DFT results

compound	space group	case	experiment	method	calculated E$_{gap}$ [eV]
tetragonal MnCoFe$_{2}$	P4/mmm	3/3 superlattice	-	DFT-r2SCAN	0.00
trigonal MgCdTe$_{2}$	P$\bar{3}$m1	1/1 superlattice	-	DFT-HSE06	0.61
hexagonal tantalum ditelluride	P$\bar{6}$m2	-	TaTe2 (C2/m): band gap = 0 eV (metallic, no gap)	HSE06+D3(BJ)	0.00
Sr2Ca4SeTe5	C2/m	-	-	LC-ωPBE	6.73
monoclinic Si$_{2}$Ge$_{2}$N$_{4}$SO	Cm	1/1 superlattice	-	DFT-HSE06	4.80
RbAlAsH	R3m	-	-	DFT-r2SCAN	2.55
HfTiCo2B6	Amm2	1 + 1 superlattice	-	DFT-HSE06	0.00
Mg2ZnCdSSe3	Cm	2 + 2 superlattice	-	DFT-HSE06	2.56